SrRhO$_6$At (space group P312, No. 149), (11$\bar{2}$0) face, slab thickness = 5.4 Å
functional: r²SCAN
ionization energy: 5.5 eV

TaMo8 (space group I4/mmm)
functional: r²SCAN+SOC
density of states within about 0.2 eV of the Fermi energy: 0.517 states/eV per atom

Ti2FeCoSb2 (space group P-4m2)
functional: PBEsol+DMFT
maximum long-time d-shell magnetic moment in the paramagnetic phase: 0.763 μ_B
max. instantaneous d moment: 1.789 μ_B

LaMnAl$_{11}$ (space group P$\bar{1}$, No. 2)
functional: HSE06
density of states within about 0.4 eV of the Fermi energy: 0.369 states/eV per atom

MgPd$_6$Ag$_5$ (space group C2/m, No. 12)
functional: HSEsol
density of states within about 0.4 eV of the Fermi energy: 0.276 states/eV per atom

Ba4AsP (space group P4/mmm), (101) surface, 17.6 Å film
functional: MS-PBEl
WF: 1.8 eV

Ag$_3$Al (space group P4/mmm, No. 123), neutral silver vacancy (VAg) (site 3 of 4), Al-rich environment, 32 atoms per supercell
functional: OFR2
remark: doubtful: it includes the strain energy of another functional's geometry
energy of formation: 0.7 eV

Nb2WMo4 (space group Fmm2), (100) surface, 6.3 Å film
functional: HISS
WF: 3.6 eV

ordered Mg$_{0.25}$Cd$_{0.75}$Te (space group P$\bar{4}$3m, No. 215), bismuth substituting for tellurium (BiTe), sublattice concentration 1/16
functional: AM05
remark: doubtful: it includes the strain energy of another functional's geometry
substitutional energy: 2.2 eV

Ru$_2$CuAl$_3$ (space group P4/nmm, No. 129)
functional: HSE06
density of states within about 0.4 eV of the Fermi energy: 0.229 states/eV per atom

Cd2ZnTe3 (space group Cc), (010) surface, 20.2 Å film
functional: vdW-DF2
electron affinity (EA): 4.6 eV

NdCo2P2 (space group No. 139)
functional: BEEF-vdW
density of states within about 0.2 eV of the Fermi energy: 1.595 states/eV per atom
spin polarization near the Fermi level: 73.00 %
largest single-site spin moment (m$_{max}$): 3.086 μ_B
experimental value: ordered moment = 2.78 μB (for Nd, 2 K, neutron powder diffraction)

HfPt$_6$Ag (space group P4/mmm, No. 123), neutral platinum antisite on the silver site (PtAg), supercell of 32 atoms
functional: HSE06
density of states within about 0.4 eV of the Fermi energy: 0.642 states/eV per atom

RhCo$_2$Ni (space group P3m1, No. 156)
functional: PBEsol
density of states within about 0.2 eV of the Fermi energy: 1.163 states/eV per atom
mean Fermi velocity ⟨v$_F$⟩: 2.776 10⁵ m/s
spin polarization near the Fermi level: -32.17 %
G$_H$: 112.4 GPa
isotropic Young's modulus in the Voigt–Reuss–Hill (VRH) scheme: 292.6 GPa
elastic stiffness constant C$_{11}$: 420.5 GPa

RuBiPb (space group Fdd2, No. 43)
functional: PET-MAD-S 1.6 (machine-learned potential)
average volume per atom: 24 Å³ per atom

Sc$_5$HfN$_6$ (space group C2/m, No. 12), (010) face, slab thickness = 9.5 Å
functional: HSE06
density of states within about 0.2 eV of the Fermi energy: 0.188 states/eV per atom

CaSO$_4$ (space group I4$_1$/a, No. 88), neutral sulfur vacancy (VS), supercell of 24 atoms
functional: PBE0
theoretical electronic gap between occupied and empty levels: 3.268 eV
net μ$_{spin}$ per cell: 2 μ_B
largest single-site spin moment (m$_{max}$): 0.510 μ_B

BaPdSi$_3$ (space group I4mm, No. 107)
functional: HSE06
remark: doubtful: it includes the strain energy of another functional's geometry
enthalpy of formation: -0.5 eV/atom

NbRuCu (space group I4mm, No. 107), (110) face, slab thickness = 6.8 Å
functional: HSE06
remark: doubtful: it includes the strain energy of another functional's geometry
surface energy per unit area: 2.3 J m-2

AgH$_2$SO$_5$ (space group P$\bar{1}$, No. 2), neutral hydrogen vacancy (VH) (site 1 of 2), 36 atoms per supercell, pure elements as reference
functional: LDA
remark: doubtful: it includes the strain energy of another functional's geometry
energy of formation: 2.9 eV

TaW (space group Fd$\bar{3}$m, No. 227), (311) face, slab thickness = 3.9 Å
functional: HSE06
theoretical E$_{gap}$: 0.0 eV

Rb$_2$PdF$_3$Br (space group Amm2, No. 38), neutral palladium vacancy (VPd), 28 atoms per supercell, pure elements as reference
functional: SevenNet-l3i5 (machine-learned potential)
energy of formation: 1.9 eV

MnCr$_2$GeSe$_6$ (space group R3, No. 146), neutral chromium self-interstitial (Cr$_{\mathrm{i}}$), 30 atoms per supercell, pure elements as reference
functional: optPBE-vdW
remark: doubtful: it includes the strain energy of another functional's geometry
energy of formation: -0.1 eV

Ti$_2$W$_5$C$_3$N$_4$ (space group P3m1, No. 156)
functional: r²SCAN+SOC
density of states within about 0.4 eV of the Fermi energy: 0.361 states/eV per atom